Simulation summary

ordered InTe₀.₅Se₀.₅ (P6₃mc), In-site Pb (Pb_{In}) (next to 1 In and 3 Te), 1 in 16; r2SCAN+D3(BJ); substitution energy: 1.18 eV
ordered InSe₀.₅S₀.₅ (R3m); r2SCAN+D4; electron effective mass m*: 0.15 mₑ
Mn2CuAuIn8 (P422); MS2 (remark: not the ground state); density of electronic states g(E) within roughly 0.4 eV on either side of the Fermi level: 0.558 states/eV per atom; spin polarization around the Fermi energy: -28.92 %; largest local magnetic moment (spin contribution): 3.662 Bohr magnetons
MoWNbS₆ (Cm), freestanding sheet, 2 layers; r2SCAN+rVV10; vacuum work function: 6.04 eV
Zn₆Sr₃As₂PSb₃ (P31m); PBE+D3(BJ) (remark: doubtful: it includes the strain energy of another functional's geometry); ΔE_mix vs. P3m1 SrZn₂AsSb and P3m1 SrZn₂PSb: -0.400 meV atom⁻¹
BaSrZrTiO6 (I-4); MACE-MPA-0 (machine-learned potential); atomic volume: 13.8 A^3/atom
Au₃Sc (P6₃/mmc), neutral Sc self-interstitial (Scᵢ), 24-atom cell; DFT-PBE; largest displacement of a host atom: 3.805 angstrom
delafossite CuLaO₂ (R-3m), Cu-site Zn (Zn_{Cu}), 1 in 8; DFT-PBEsol; lattice constant a: 3.824 angstrom; lattice constant c: 16.85 angstrom; average nearest-neighbor distance at the 2-coordinate dopant site: 1.843 angstrom; relative change in mean atomic volume: 0.541 %
TaTiSi₄ (C2), Ta-site Sn (Sn_{Ta}), 1 in 5; DFT-PBE (remark: doubtful: it includes the strain energy of another functional's geometry); substitution energy: 4.28 eV
ordered Sc₀.₆Ga₀.₄N (C2/m); SevenNet-0 (machine-learned potential); bulk modulus B0: 208 GPa
Al₃GaInP₂As₃ (Cm); DFT-PBE; heat of formation: -0.44 eV atom⁻¹
TiSi₂TaC₄ (P3m1); DFT-PBE; lattice constant a: 3.226 angstrom; lattice constant c: 10.81 angstrom
WHfN₂ (P-6m2); BLYP; density of electronic states g(E) within roughly 0.4 eV on either side of the Fermi level: 0.191 states/eV per atom
AgLuSe₂ (P2₁2₁2₁), (001) slab, 13.4 Å film; DFT-r2SCAN; electron affinity (EA): 4.45 eV
rhombohedral Bi2Se3 (R-3m); HSE06@PBE; calculated energy gap: 0.52 eV; vs measured: band gap 0.22 eV (rhombohedral tetradymite, 10 K, luminescence)
Sr2PbO4-type SnCd₂O₄, (010) slab, 14.9 Å film; DFT-PBEsol; VBM depth below vacuum: 5.94 eV